First-principles data

With DFT (PBEsol), we obtain for Sn2GeC (P-4m2) (remark: doubtful) a density of states within about 0.2 eV of the Fermi level of 0.181 states/eV per atom. Calculations on Ge5 Si1 Sn2 (R3m, rhombohedral) with DFT (PBEsol) yield a density of states within about 0.2 eV of the Fermi level of 0.045 states/eV per atom. Calculations on Ba2 Bi1 In1 (Amm2, orthorhombic) (+3.6% shear deformation between [100] and [001]) with DFT-LDA yield a density of states within about 0.2 eV of the Fermi level of 0.646 states/eV per atom and a mean Fermi velocity of 3.079 10⁵ m/s. With DFT-LDA, we obtain for Fe3 Mn1 Ni1 Pt1 (P3m1, trigonal) a density of states within about 0.2 eV of the Fermi level of 1.210 states/eV per atom and a largest spin moment on one atom of 2.325 μB. Calculations on Cu1 In1 Sn1 (I4mm, tetragonal) (pressure: 2 GPa) with MS2 (remark: doubtful) yield a density of states within about 0.2 eV of the Fermi level of 0.464 states/eV per atom and a mean Fermi velocity of 9.610 10⁵ m/s. Calculations on C1 N2 Ta6 (P312, trigonal) with DFT (PBE) yield a density of states within about 0.2 eV of the Fermi level of 0.293 states/eV per atom. With DFT (PBE), we obtain for Nb (Im-3m) (at 15 GPa) a density of states within about 0.2 eV of the Fermi level of 1.427 states/eV per atom and a mean Fermi velocity of 5.908 10⁵ m/s. With r2SCAN meta-GGA, we obtain for Ag1 Sb1 Sn8 (C222, orthorhombic) (remark: doubtful) a density of states within about 0.2 eV of the Fermi level of 0.488 states/eV per atom. Calculations on CoPt (Pm-3m) with revTPSS yield a density of states within about 0.2 eV of the Fermi level of 1.343 states/eV per atom, a spin polarisation near the Fermi level of -85.55 % and a largest spin moment on one atom of 1.994 μB. Experiment gives CoPt (P4/mmm) an ordered moment of 1.7 μB (powder, for Co, neutron diffraction). Calculations on Hf2 Nb1 Y1 (Pmm2, orthorhombic) (fixed ScHf2Nb cell) with DFT (PBE) yield a density of states within about 0.2 eV of the Fermi level of 0.978 states/eV per atom and a mean Fermi velocity of 2.790 10⁵ m/s. With DFT (PBEsol), we obtain for Ge2 Pb1 Sn1 (R3m, rhombohedral) (uniaxial strain ε = -0.5% along [0001]) a density of states within about 0.2 eV of the Fermi level of 0.131 states/eV per atom. Calculations on ZnCd (Pm-3m) (at 1 GPa) with DFT (PBEsol) yield a density of states within about 0.2 eV of the Fermi level of 0.384 states/eV per atom and a mean Fermi velocity of 14.41 10⁵ m/s. With DFT (PBEsol), we obtain for LiPtInGa (F-43m) a density of states within about 0.2 eV of the Fermi level of 0.230 states/eV per atom, a mean Fermi velocity of 10.87 10⁵ m/s, a shear modulus (Hill average) of 27.46 GPa, a Young's modulus (Hill average) of 75.87 GPa, an elastic constant C11 of 123.4 GPa and an elastic constant C12 of 98.24 GPa. With DFT-LDA, we obtain for VMoN2 (P-6m2) (+2% biaxial strain in the (0001) plane, other dimensions held) a density of states within about 0.2 eV of the Fermi level of 0.556 states/eV per atom, an energy relative to the unstrained cell of 18.64 meV/atom and a mean in-plane stress, positive in tension of 15.40 GPa. Calculations on Hg1 N2 Ti2 (P4mm, tetragonal) with DFT (PBE) yield a density of states within about 0.2 eV of the Fermi level of 0.522 states/eV per atom. Calculations on Hf1 N3 Nb2 (P-3m1, trigonal) with WC yield a density of states within about 0.2 eV of the Fermi level of 0.424 states/eV per atom. Calculations on a nanosheet of Nb1 S3 Se1 W1 with r2SCAN meta-GGA yield a density of states within about 0.2 eV of the Fermi level of 0.399 states/eV per atom. With vdW-DF-C09, we obtain for Ba1 Ca1 P4 Pd4 (I4/mmm, tetragonal) a density of states within about 0.2 eV of the Fermi level of 0.321 states/eV per atom. With DFT (PBEsol), we obtain for Ba2 Cu1 O6 Te1 (I4/m, tetragonal) (fixed Sr2CuTeO6 cell) a density of states within about 0.2 eV of the Fermi level of 0.133 states/eV per atom, a spin polarisation near the Fermi level of -19.88 %, a shear modulus (Hill average) of 53.73 GPa, a Young's modulus (Hill average) of 143.0 GPa, an elastic constant C11 of 342.8 GPa and an elastic constant C12 of 127.3 GPa. With rSCAN, we obtain for auricupride (AuCu3) a density of states within about 0.2 eV of the Fermi level of 0.251 states/eV per atom and a mean Fermi velocity of 9.177 10⁵ m/s. With r²SCAN+D3(BJ), we obtain for Be2 Ge2 Li1 (P4/nmm, tetragonal) (remark: doubtful) a density of states within about 0.2 eV of the Fermi level of 0.194 states/eV per atom. With DFT (PBEsol), we obtain for Ge2 Pd2 Sr1 (I4/mmm, tetragonal) (pressure: 8 GPa) a density of states within about 0.2 eV of the Fermi level of 0.571 states/eV per atom. With DFT (PBE), we obtain for SrCaTa2O6 (Amm2) (on the lattice of SrCaRu2O6) a density of states within about 0.2 eV of the Fermi level of 0.279 states/eV per atom. With DFT (PBE), we obtain for O6 Ru1 Sr2 Zr1 (I4/m, tetragonal) (uniaxial strain ε = +1% along [001]) a density of states within about 0.2 eV of the Fermi level of 0.276 states/eV per atom, a spin polarisation near the Fermi level of -98.99 %, a largest spin moment on one atom of 1.409 μB, an energy relative to the unstrained cell of 1.101 meV/atom and a uniaxial stress, positive in tension of 2.630 GPa.